Task: estimate the DFT-LDA result for rhombohedral TaO (tantalum oxide) (R-3m, No. 166) (4 GPa).
Answer: volume 10.4 A^3/atom
In experiments on TaO (Fm-3m) at ambient pressure, the volume is 10.50 Å³/atom (diffraction).